Compound  Space group  System  Theory  Remark  Result  expt.
FeB-type HfSi  -  axes b < c < a  r²SCAN  -  lattice parameter a 6.868 Å; unit-cell parameter b 3.771 Å; c-axis length 5.226 Å  a = 6.889, b = 3.772, c = 5.223 Å (diffraction, on the paper's own axes)
Heusler Ni2HfAl  Fm-3m  -  RPBE  -  lattice parameter a 6.1457 Å  a = 6.081 Å (Cu2MnAl type)
layered hexagonal (held flat) AlN with B on 16.7% of the cation sites  -  clamped to the wurtzite phase's (0001) plane at 0% biaxial strain, one quasi-random Al40B8N48 cell  r2SCAN+rVV10  not checked against measurements  lattice parameter a 3.018 Å; unit-cell parameter c 4.789 Å  -
h-BN-like AlN with 8.33% Sc substitution on the cation sublattice, layers constrained to be planar  -  in-plane cell vectors of the wurtzite phase's (0001) plane scaled by -1% biaxial strain, one special quasi-random Al₄₄Sc₄N₄₈ cell  LDA  not checked against measurements  lattice parameter a 3.094 Å; unit-cell parameter c 4.410 Å  -
w-Al₀.₈₃Sc₀.₁₇N with 6.25% O on the anion sublattice and 2.08% compensating vacancies on the cation sublattice  -  zero external stress, random alloy modelled by one Al₃₉Sc₈N₄₅O₃ SQS  r2SCAN+rVV10  not checked against measurements  lattice parameter a 3.182 Å; unit-cell parameter c 4.977 Å  -
MgO:Be (rock salt, 6 Be_Mg in 16 f.u.)  -  most stable configuration found, fully relaxed, P1 symmetry, pseudocubic a ≤ b ≤ c  r2SCAN+rVV10  not checked against measurements; the rock-salt cell is probably only metastable; the rock-salt cell is far from its ideal form  lattice parameter a 4.183 Å; unit cell parameter b 4.186 Å; c-axis length 4.363 Å; volume per formula unit 18.92 Å3; max(abs(α − 90°), abs(β − 90°), abs(γ − 90°)) 7.6 deg  -
Mg-Hf co-doped wurtzite Al₀.₆₇Sc₀.₃₃N with 4.17% Mg and 4.17% Hf on the cation sites  -  zero external stress, random alloy modelled by one Al₂₈Sc₁₆Hf₂Mg₂N₄₈ SQS  LDA  not checked against measurements  lattice parameter a 3.286 Å; unit-cell parameter c 4.894 Å  -
θ-TaN  P6̄m2  -  r²SCAN  -  lattice parameter a 2.937 Å; c-axis length 2.885 Å  a = 2.934, c = 2.883 Å (powder XRD refinement)
rocksalt-structured Ga₀.₇₅Sc₀.₂₅N with substitutional B at a cation fraction of 4.17%  -  zero external stress, random alloy modelled by one Ga₃₄Sc₁₂B₂N₄₈ SQS  LDA  not checked against measurements  lattice parameter a 4.264 Å  -
SrSnO₃ in its perovskite form  -  (001) film, -1% epitaxial strain, P21/m structure, pseudocubic cell with a ≤ b  LDA  not checked against measurements  lattice parameter a 3.966 Å; unit cell parameter b 3.966 Å; c-axis length 4.041 Å; volume per formula unit 63.56 Å3; average bond angle at the anions bridging octahedra 155.5 deg; max(abs(α − 90°), abs(β − 90°), abs(γ − 90°)) 0.2 deg  -
polar Pca2₁ Hf₀.₅Zr₀.₅O₂ with cation-site fractions of 3.12% Al and 3.12% Ta  -  zero external stress, random alloy modelled by one Hf₁₅Zr₁₅AlTaO₆₄ SQS  r2SCAN+rVV10  not checked against measurements  lattice parameter a 5.248 Å; b-axis lattice parameter 5.022 Å; unit-cell parameter c 5.051 Å  -
MgO:Be (rock salt, 1 Be_Mg in 16 f.u.)  -  (111) film at -1% biaxial strain, space group Cm, pseudocubic axes a ≤ b ≤ c  PBEsol  not checked against measurements  lattice parameter a 4.174 Å; unit cell parameter b 4.174 Å; c-axis length 4.187 Å; volume per formula unit 18.24 Å3; max(abs(α − 90°), abs(β − 90°), abs(γ − 90°)) 0.7 deg  -
AgPt₅Si  P4/mmm  -  r²SCAN  -  lattice parameter a 3.927 Å; c-axis length 7.098 Å  -
Sc-substituted rutile TiO₂ with interstitial hydrogen (8-f.u. supercell, 1 Sc_Ti, 1 H_i)  -  lowest-energy configuration found, relaxed to zero stress, space group P1, parent rutile axes with a ≤ b  r2SCAN+rVV10  not checked against measurements  lattice parameter a 4.567 Å; unit cell parameter b 4.688 Å; c-axis length 2.992 Å; volume per formula unit 32.02 Å3; max(abs(α − 90°), abs(β − 90°), abs(γ − 90°)) 1.5 deg  -
dysprosium-doped ZrO₂ in the polar Pca2_1 phase, Dy on 12.5% of cation sites with compensating V_O on 3.12% of O sites  -  zero external stress, random alloy modelled by one Zr₂₈Dy₄O₆₂ SQS  r2SCAN+rVV10  not checked against measurements; a more distorted form of the stress-free polar phase is lower  lattice parameter a 5.287 Å; b-axis lattice parameter 5.104 Å; unit-cell parameter c 5.156 Å  -
rutile-phase TiO₂ containing 2 Al in place of Ti and 1 vacant O site per 16 formula units  -  (110) film with in-plane lattice fixed to IrO₂, most favorable arrangement found, space group Cm, No. 8, a ≤ b in the ideal rutile frame  LDA  not checked against measurements; the rutile cell can't hold a distortion that may lower it; for one orientation of the dopants  lattice parameter a 4.428 Å; unit cell parameter b 4.428 Å; c-axis length 3.140 Å; volume per formula unit 30.78 Å3; max(abs(α − 90°), abs(β − 90°), abs(γ − 90°)) 0.8 deg  -
In₂PtBa  Cmcm  b > c > a  r²SCAN  -  lattice parameter a 4.534 Å; unit-cell parameter b 11.856 Å; c-axis length 8.067 Å  -
PtTaTe₅  Cmcm  lattice parameters a < b < c  r²SCAN  without dispersion, so weakly bound layers or chains may lie too far apart  lattice parameter a 3.779 Å; unit-cell parameter b 14.132 Å; c-axis length 15.547 Å  -
cation-deficient wurtzite GaN with 2.08% of cation sites vacant to compensate Hf on 6.25% of cation sites  -  zero external stress, random alloy modelled by one Ga₄₄Hf₃N₄₈ SQS  r2SCAN+rVV10  not checked against measurements  lattice parameter a 3.205 Å; unit-cell parameter c 5.188 Å  -
the 180° domain wall on (11-20) in wurtzite Al0.875La0.125N  -  the armchair inversion boundary, one random arrangement of 240 sites  r2SCAN+rVV10  -  unit-cell parameter a in the single-domain state 3.211 Å; single-domain lattice constant c 5.134 Å  -
Zn-Ti co-doped wurtzite AlN with 12.5% Zn and 12.5% Ti on the cation sites  -  zero external stress, random alloy modelled by one Al₃₆Zn₆Ti₆N₄₈ SQS  r2SCAN+rVV10  not checked against measurements  lattice parameter a 3.153 Å; unit-cell parameter c 5.002 Å  -
charge-compensated Gd/Si co-doped polar orthorhombic HfO₂ (Pca2_1) with Gd on 6.25% and Si on 3.12% of cation sites and vacancies on 1.56% of O sites  -  zero external stress, random alloy modelled by one Hf₂₉Gd₂SiO₆₃ SQS  HSE06  not checked against measurements  lattice parameter a 5.260 Å; b-axis lattice parameter 5.060 Å; unit-cell parameter c 5.089 Å  -
Ru  P6₃/mmc  held under 8 GPa hydrostatic compression  r²SCAN  -  lattice parameter a 2.683 Å; c-axis length 4.232 Å  -
RP-structured Sr₄Ti₃O₁₀  -  (001) film at +3% biaxial strain, space group Aea2, the ideal Ruddlesden-Popper cell's axes a ≤ b  PBEsol  not checked against measurements; the Ruddlesden-Popper cell can't hold tilts that may lower it  lattice parameter a 4.003 Å; unit cell parameter b 4.003 Å; c-axis length 27.394 Å; volume per formula unit 219.50 Å3; average bond angle at the anions bridging octahedra 169.7 deg  -